Calculated properties

LDA run on rhombohedral Br3Cr, two-dimensional crystal, thickness 1 layer finished: highest spin moment of any atom = 3.228 Bohr magnetons
PBE run on ZnRh2O4 [Fd-3m], neutral Rh-on-Zn antisite, 56-atom cell (remark: doubtful) finished: highest spin moment of any atom = 1.429 Bohr magnetons
PBE run on CuAlCr4S8 [I-4m2], Ni substituting for Cr, 1 in 8 finished: highest spin moment of any atom = 2.652 Bohr magnetons
PBE run on MgCoO2 [Pmn21], (100) surface, 6.6 Å film (remark: not the ground state) finished: highest spin moment of any atom = 2.352 Bohr magnetons
HSE06 run on AsEuISr [R3m, No. 160] finished: highest spin moment of any atom = 6.723 Bohr magnetons
PBE run on GeSiN2O [Cm], neutral Si vacancy, 30-atom cell (remark: doubtful) finished: highest spin moment of any atom = 0.392 Bohr magnetons
LDA run on molybdenum thallium telluride (Mo3TlTe3) [P63/m, No. 176], neutral interstitial C, 28-atom host supercell finished: highest spin moment of any atom = 0.000 Bohr magnetons
PBE run on FeGaO6Sb2 [R3, No. 146] finished: highest spin moment of any atom = 3.939 Bohr magnetons
PBE run on Fe2TiO5 [Cmcm], (001) surface, 5.1 Å film (remark: not the ground state) finished: highest spin moment of any atom = 2.669 Bohr magnetons
LDA run on rubidium nickel chloride (RbNiCl3) [P63/mmc, No. 194] finished: highest spin moment of any atom = 1.379 Bohr magnetons [expt.: ordered moment = 1.3 μB (for Ni, neutron diffraction)]
LDA+U run on ilmenite NiTiO3 [R-3] finished: highest spin moment of any atom = 1.706 Bohr magnetons [expt.: ordered moment = 2.2 μB (trigonal, for Ni, 4.2 K)]
BLYP run on Rb2ZnNiCl6 [P-3] finished: highest spin moment of any atom = 1.437 Bohr magnetons
PBE run on B2 MnV, Mo incorporated on the Mn sublattice, 25% Mo substitution (remark: doubtful) finished: highest spin moment of any atom = 0.718 Bohr magnetons
PBEsol run on lithium chromium fluoride (LiCrF4) [P2/m, No. 10] finished: highest spin moment of any atom = 2.319 Bohr magnetons
PBEsol run on Cr2O2BrCl, sheet finished: highest spin moment of any atom = 2.375 Bohr magnetons, ΔE_mix vs. isostructural 2D CrOBr and 2D CrOCl = -1.791 meV per atom
RPBE run on MnS [R-3m] finished: highest spin moment of any atom = 4.073 Bohr magnetons [expt.: MnS (α, Fm-3m): ordered moment = 5 μB (for Mn, 4.2 K)]
PBE run on copper iron tin sulfide (Cu2FeSnS4) [Fmm2, No. 42] finished: highest spin moment of any atom = 2.923 Bohr magnetons
LDA (VWN) run on CrSiTe3 [R-3, No. 148] finished: highest spin moment of any atom = 3.104 Bohr magnetons [expt.: ordered moment = 2.86 μB (layered rhombohedral, single crystal, for Cr, 2 K, dc magnetization)]
PBE run on copper aluminum tin oxide (CuAlSnO4) [Imma, No. 74] finished: highest spin moment of any atom = 0.131 Bohr magnetons
PBE run on ordered Ga0.75Al0.25P0.75As0.25 [R3m, No. 160], neutral Al monovacancy, 32-atom host supercell finished: highest spin moment of any atom = 0.119 Bohr magnetons
LDA run on CrGaS2Br2 [Pmm2] finished: highest spin moment of any atom = 3.168 Bohr magnetons
PBEsol run on pyrolusite (MnO2), (001) surface, 5.7 Å thick (remark: not the ground state) finished: highest spin moment of any atom = 2.772 Bohr magnetons, DOS within ~0.2 eV of EF = 0.408 states/eV per atom, spin polarisation of the electronic states near the Fermi level = 72.62 %
r2SCAN run on wolframite-type O4ScTa, neutral Ta antisite on the Sc site, 24-atom host supercell (remark: doubtful) finished: highest spin moment of any atom = 0.551 Bohr magnetons
HSEsol run on aluminum antimonide (AlSb) [P3m1, No. 156], neutral Sb monovacancy, 36-atom supercell at -0.75% (0001) epitaxial strain finished: highest spin moment of any atom = 0.137 Bohr magnetons